Simulation summary

PBEsol predicts that Ti3Mo3Ga4 in Amm2 has a density of states within about 0.2 eV of the Fermi level of 0.426 states/eV per atom.
PBE gives cobalt trifluoride in R3̄c (shear strain of +3.6% between the [112̄0] and [0001] directions) a density of states within about 0.2 eV of the Fermi level of 0.863 states/eV per atom, a spin polarisation near the Fermi level of -57.65 %, a largest spin moment on one atom of 1.859 μB, an energy relative to the unstrained cell of 2.748 meV/atom and a shear stress of 2.045 GPa. Experimentally, unstrained CoF3 (rhombohedral VF3 type, R-3c) has an ordered moment of 4.4 μB (for Co, neutron diffraction).
LAK predicts that LiAg2Al in Fm-3m (on the lattice of LiAg2In) has a density of states within about 0.2 eV of the Fermi level of 0.310 states/eV per atom and a mean Fermi velocity of 11.54 10⁵ m/s.
PBEsol gives Ru3 Si2 Th1 in P6/mmm a density of states within about 0.2 eV of the Fermi level of 0.640 states/eV per atom.
PBE gives Ti4Co5Pt in P4/mmm a density of states within about 0.2 eV of the Fermi level of 0.961 states/eV per atom.
r²SCAN+rVV10 gives Mo1 Nb1 Te4 in Cm a density of states within about 0.2 eV of the Fermi level of 0.530 states/eV per atom.
PBEsol gives Co5 Pd3 in Pm (biaxial ε∥ = -0.5%, (100) plane) a density of states within about 0.2 eV of the Fermi level of 0.862 states/eV per atom, a spin polarisation near the Fermi level of -62.69 %, a largest spin moment on one atom of 1.815 μB, an energy relative to the unstrained cell of 0.718 meV/atom and a mean in-plane stress, positive in tension of -1.944 GPa.
optB88-vdW gives anti-CdI2-type ditungsten carbide (biaxial ε∥ = +1.6%, (0001) plane) a density of states within about 0.2 eV of the Fermi level of 0.473 states/eV per atom, a mean Fermi velocity of 6.680 10⁵ m/s, an energy relative to the unstrained cell of 8.172 meV/atom and a mean in-plane stress, positive in tension of 6.514 GPa.
PBE gives Ge1 Mo2 Si3 in Amm2 a density of states within about 0.2 eV of the Fermi level of 0.093 states/eV per atom.
PBEsol predicts that Sr2ZrNbO6 in P4/mmm has a density of states within about 0.2 eV of the Fermi level of 0.199 states/eV per atom.
PBE gives TaNbAsP in Imm2 (+3% biaxial strain in the (010) plane) (remark: doubtful) a density of states within about 0.2 eV of the Fermi level of 0.146 states/eV per atom.
PW91 gives Ni1 Si4 Ti1 in F222 (under 20 GPa pressure) a density of states within about 0.2 eV of the Fermi level of 0.526 states/eV per atom.
optB88-vdW predicts that AuO2 in R-3m has a density of states within about 0.2 eV of the Fermi level of 0.813 states/eV per atom, a mean Fermi velocity of 2.282 10⁵ m/s and an energy relative to the Fmmm (form 1) structure of -137.9 meV/atom.
PBEsol predicts that Nb1 Ti1 in R3̄m has a density of states within about 0.2 eV of the Fermi level of 1.584 states/eV per atom, a mean Fermi velocity of 4.063 10⁵ m/s and an energy relative to the P3m1 structure of 18.73 meV/atom.
PBEsol gives Mg4 Mn1 O5 in I4/mmm (biaxial ε∥ = +2%, (001) plane) a density of states within about 0.2 eV of the Fermi level of 0.049 states/eV per atom, a spin polarisation near the Fermi level of 32.13 %, a largest spin moment on one atom of 4.306 μB, an energy relative to the unstrained cell of 6.004 meV/atom and a mean in-plane stress, positive in tension of 4.998 GPa.
PBEsol+SOC gives an ultrathin sheet of tantalum diselenide a density of states within about 0.2 eV of the Fermi level of 0.740 states/eV per atom.
PBEsol gives CdPbPSb in R3m a density of states within about 0.2 eV of the Fermi level of 0.386 states/eV per atom and a mean Fermi velocity of 4.457 10⁵ m/s.
rev-vdW-DF2 gives copper(II) chloride in Pnnm (-3% (010) biaxial strain, out-of-plane dimension fixed) a density of states within about 0.2 eV of the Fermi level of 0.464 states/eV per atom, a spin polarisation near the Fermi level of -10.04 %, a largest spin moment on one atom of 0.413 μB, an energy relative to the unstrained cell of 10.76 meV/atom and a mean in-plane stress, positive in tension of -2.282 GPa. As measured, CuCl2 (C2/m) has an ordered moment of 0.5 μB (for Cu, at 2 K, by neutron diffraction, on a powder).
vdW-DF-cx predicts that Ga1 O6 Pb2 V1 in P4/mmm (remark: doubtful) has a density of states within about 0.2 eV of the Fermi level of 0.042 states/eV per atom.
PBEsol gives an ultrathin sheet of niobium disulfide (ε_biax = +6% in plane) a density of states within about 0.2 eV of the Fermi level of 1.018 states/eV per atom, an energy relative to the unstrained cell of 94.96 meV/atom and a mean in-plane stress, positive in tension of 7.205 N/m.
LDA gives Ba1 Ca1 O6 Ru2 in I4̄2m a density of states within about 0.2 eV of the Fermi level of 0.801 states/eV per atom.
PBE predicts that Al5 Cu3 in Pm (ε_[100] = +1%, uniaxial) has a density of states within about 0.2 eV of the Fermi level of 0.307 states/eV per atom and a uniaxial stress, positive in tension of 1.212 GPa.
r2SCAN predicts that Al2 Co1 Cu1 in P4/mmm (ε_[100] = +1.5%, uniaxial) has a density of states within about 0.2 eV of the Fermi level of 0.288 states/eV per atom, a mean Fermi velocity of 7.385 10⁵ m/s, a spin polarisation near the Fermi level of -6.88 % and a largest spin moment on one atom of 0.806 μB.
PBEsol predicts that ruthenium monosilicide in P6̄m2 has a density of states within about 0.2 eV of the Fermi level of 0.574 states/eV per atom and a mean Fermi velocity of 6.528 10⁵ m/s.
PBEsol gives Co2 Ga1 Ge1 Pt2 in P6̄m2 (constrained to the Co₂Pt₂SiGe lattice) a density of states within about 0.2 eV of the Fermi level of 0.847 states/eV per atom, a spin polarisation near the Fermi level of -44.73 % and a largest spin moment on one atom of 0.843 μB.
PBEsol predicts that Si2Bi2O in I4/mmm has a density of states within about 0.2 eV of the Fermi level of 0.364 states/eV per atom.
r²SCAN+rVV10 predicts that SnVMoSe6 in P3m1 (remark: doubtful) has a density of states within about 0.2 eV of the Fermi level of 0.354 states/eV per atom and a spin polarisation near the Fermi level of 53.29 %.
r2SCAN predicts that Ge4 Nb1 Ti1 in F222 (under 5 GPa pressure) has a density of states within about 0.2 eV of the Fermi level of 0.301 states/eV per atom.
LAK predicts that Li3 Si1 in Pm3̄m has a density of states within about 0.2 eV of the Fermi level of 0.480 states/eV per atom and a mean Fermi velocity of 6.931 10⁵ m/s.
PBE+D3(BJ) gives Cl1 Cu1 P1 Sc1 in R3m (constrained to the CuScAsCl lattice) (remark: doubtful) a density of states within about 0.2 eV of the Fermi level of 0.674 states/eV per atom.
PBEsol+D3(BJ) gives Zn5Ga in P-6m2 (-4.5% uniaxial strain along [1-100], other dimensions held) (remark: doubtful: the k-mesh, or the interpolation on it, may be too coarse) a density of states within about 0.2 eV of the Fermi level of 0.260 states/eV per atom.
WC gives B1 Fe1 Ni1 in Fmmm (biaxial ε∥ = -1%, (010) plane) a density of states within about 0.2 eV of the Fermi level of 0.822 states/eV per atom, a spin polarisation near the Fermi level of -11.09 % and a largest spin moment on one atom of 1.729 μB.